orthorhombic barium aluminate (space group Ima2) by r2SCAN meta-GGA → volume 14.5 Å³ per atom [measured: BaAl2O4 (P6322): volume = 14.82 Å³/atom (diffraction)]
rhombohedral Al1 O3 Pb1 (space group R3) by r2SCAN meta-GGA → volume 11.1 Å³ per atom
Tl2PbF6 (space group P-3m1) by HSE06 hybrid DFT → net moment 0.00 μB per atom
tetragonal cobalt chloride (space group I-42d) by r²SCAN+rVV10 → energy of formation -1.02 eV per atom [measured: CoCl2 (R-3m): formation enthalpy = -76.9 kcal/mol (298 K)]
tetragonal Cr1 Mo2 Si6 (space group I4/mmm) by r2SCAN meta-GGA → net moment 0.00 μB per atom
cubic Ni3 Sb4 U3 (space group I-43d) by DFT (PBE) → density 11.00 g/cm³, energy above competing phases -103 meV/atom, cohesive energy 4.82 eV/atom, states at Fermi level 1.87 per eV per atom
rhombohedral bismuth selenide (space group R-3c), nonmagnetic calculation by r²SCAN+rVV10 → energy of formation -0.36 eV per atom [measured: Bi2Se3 (R-3m): formation enthalpy = -140.2 kJ/mol]
LiSnTeI (space group P4/mmm) by r²SCAN+rVV10 → density 5.27 g/cm³, energy above competing phases 27 meV/atom, cohesive energy 3.06 eV/atom